With MEAM (force field), we obtain for 6H-SiC in P63mc (+0.8% biaxial strain in the (0001) plane) an atomic volume of 10.5 A^3/atom. When unstrained SiC (6-layer polytype, P63mc) is measured, the volume is 10.36 Å³/atom (diffraction).
With r²SCAN, we obtain for ordered Cd$_{0.75}$Zn$_{0.25}$S in Amm2 an atomic volume of 23.8 A^3/atom.